DFT-PBE predicts that Sn2GeSi (P3m1) has a unit-cell parameter a of 4.283 Å and a cell length c of 7.257 Å. DFT-PBEsol predicts that neutral Vac_Si in beta-Si3N4 (28-atom cell, Si-rich growth conditions) has an E_form of 11.91 eV. MACE-MPA-0 (machine-learned potential) predicts that neutral Vac_Hg in MgHgSe2 (Cm) (in-plane biaxial strain of +2%, (10-10) orientation (pseudocubic {211}), 36-atom simulation cell, elemental phases as reference) has an E_form of 1.13 eV. PET-MAD-S 1.6 (machine-learned potential) gives rutile HfO2 (P4_2/mnm) a volume of 12.5 A^3/atom. In experiments on HfO2 (P21/c), the volume is 11.53 Å³/atom (diffraction). DFT-PBE predicts that CdHg3Te4 (P-43m) has a theoretical electronic gap between occupied and empty levels of 0.000 eV. DFT-r2SCAN predicts that a sheet of tetradymite-type Bi2SeTe2 (R-3m) (2 layers) has a theoretical bandgap energy of 0.82 eV. Measurements on bulk Bi2SeTe2 (R-3m) find a band gap of 0.3 eV. HSE06@PBE gives monoclinic NaOH(010) (t_film = 10.1 Å) a theoretical bandgap energy of 4.33 eV. DFT (LDA) predicts that rutile VO2(001) (P4_2/mnm) (t_film = 5.6 Å) has a workfunction of 4.79 eV. In the lab, VO2 (P21/c) shows a work function of 4.81 eV. DFT-PBE gives Sb2POCl(100) (P4/nmm) (t_film = 5.8 Å) a workfunction of 4.28 eV. DFT-r2SCAN gives an atomically thin sheet of black As (2-layer slab) an EA of 4.11 eV. DFT-PBEsol predicts that AlGa3As2N2 (Fmm2) has a mean bond length at the Al site for 2-fold coordination of 1.955 Å. DFT (LDA) predicts that GeSc2SeTe3(100) (Imm2) (t_film = 8.6 Å) has an EA of 4.50 eV. EAM (force field) gives CoAgAl2(110) (P4mm) (t_film = 4.5 Å) a surface energy per unit area of 1.07 J m⁻². DFT-PBEsol predicts that Ti3ZrCrN5 (Cm) (remark: doubtful: the k-mesh, or the interpolation on it, may be too coarse) has a DOS near EF (about ±0.4 eV) of 0.461 states/eV per atom. DFT-PBE predicts that a thin film exposing the (110) face of NiZn (roughly 12 Å in thickness, outermost Zn sites occupied by Li) has a workfunction of 3.77 eV. DFT-PBE predicts that neutral Al_In in ZnAlInSe4 (I-4) (35 atoms per supercell, pure elements as reference) has an E_form of -0.76 eV. DFT-PBE gives HfGeO4(100) (I-4m2) (t_film = 7.7 Å) an ionization energy of 6.66 eV. DFT-PBE gives MgTiCu2(110) (P4/mmm) (t_film = 6.6 Å) a surface energy per unit area of 1.37 J m⁻². DFT-PBEsol predicts that Co3Si(0001) (P6_3/mmc) (t_film = 3.9 Å) has a surface energy per unit area of 2.54 J m⁻². DFT-r2SCAN predicts that a neutral O vacancy (next to 2 Ta and 1 W) in WTaO4 (P-421m) (24-atom cell, from the pure elements) has an E_form of 6.18 eV. PBE+rVV10L gives RuCuAl4(100) (P4/nmm) (t_film = 4.1 Å) a workfunction of 4.43 eV. rev-vdW-DF2 predicts that Cl substituting for S (site 1 of 3) in Pt4S3Se5 (P3m1) (1 in 9) has a DOS near EF (about ±0.4 eV) of 0.314 states/eV per atom. DFT-PBEsol gives Rh2O3(0001) (R-3c) (t_film = 9.2 Å) an EA of 4.58 eV. DFT-r2SCAN gives an atomically thin sheet of ZrSeTe (P3m1) (3-layer slab) (remark: doubtful) a workfunction of 4.97 eV.